DFT results

## La2SrTe2F4 (I4/mmm)
optPBE-vdW results
Θ_D (elastic): 291.7 K

## SnBe2GeP4 (I-4), at the lattice parameters of Be2SnSiP4
SCAN0 results
theoretical energy band gap: 2.4 eV

## AlLiRb2F6 (Fm-3m)
GW (G0W0@HSE06) results
theoretical lowest direct band-gap energy E_dir: 12.26 eV

## AlCd2NO2 (Cmc2_1)
SevenNet-l3i5 (machine-learned potential) results
volume: 14 Å³ per atom

## CdInPSe (R3m), -4.5% uniaxial strain along [0001], other dimensions held
PBEsol+D3 results
theoretical lowest direct band-gap energy E_dir: 0.428 eV

## Pt2Ag3Au3 (Fmmm)
EAM (force field) results
volume: 16 Å³ per atom

## zinc orthogermanate (Zn2GeO4) (Imma)
r²SCAN results
volume: 11 Å³ per atom
lab value: Zn2GeO4 (R-3): volume = 13.41 Å³/atom (diffraction)

## AlNa2I3 (Immm)
TASK results
remark: doubtful
average electron effective mass: 0.30 m0